| Formula | Space group | System | Functional | Remark | Result | experimental value |
|---|---|---|---|---|---|---|
| GdScS₃ | Pnma, #62 | - | r2SCANh | in its own antiferromagnetic order | net moment 0.0 μB per atom | - |
| V₅Ge₃ | I4/mcm, #140 | - | HSEsol | - | volume 14 Å³ per atom | V5Ge3 (P63/mcm): volume 14.23 Å³/atom (diffraction) |
| ScCu₂ | I4/mmm, #139 | - | PET-OMATPES (a learned potential that was trained on r2SCAN), at its own relaxed structure and not DFT's | - | volume 15 Å³ per atom | - |
| monoclinic CePO₄ | - | - | r2SCAN+U, Reuss's bound at 300 K | - | bulk modulus 111 GPa | bulk modulus 121 GPa (polycrystal) |
| defect chalcopyrite CdGa2S4 | I-4 | on the r2SCAN structure | r2SCANh | - | computed band gap 3.3 eV | band gap 3.44 eV (defect chalcopyrite, 298 K) |
| BaTm₂ZnO₅ | Pnma, #62 | - | hybrid DFT (HSE06) | 4f levels left out | computed least direct gap 4.75 eV | - |
| MnSiO₃ clinopyroxene | - | - | r2SCANh | in its own antiferromagnetic order | net moment 0.0 μB per atom | - |
| ZnSe | - | - | BLYP | - | static permittivity 12 | static permittivity 9.2 (300 K) |
| YNiGe₃ | Cmmm, #65 | - | MS2 | - | volume 18 Å³ per atom | - |
| Ni₃Sn₄ | C2/m, #12 | - | PBE+D3 | - | bulk modulus 109 GPa | - |
| LiF | Fm-3m | - | r2SCAN+D3 | - | highest phonon at Γ with LO-TO splitting 673 cm⁻¹; LO phonon at Γ 673 cm⁻¹ | zone-centre LO phonon 669 cm⁻¹ |
| FeSi-type OsSi | P213 | - | r2SCAN+D4 | - | volume 13 Å³ per atom | volume 13.22 Å³/atom (diffraction) |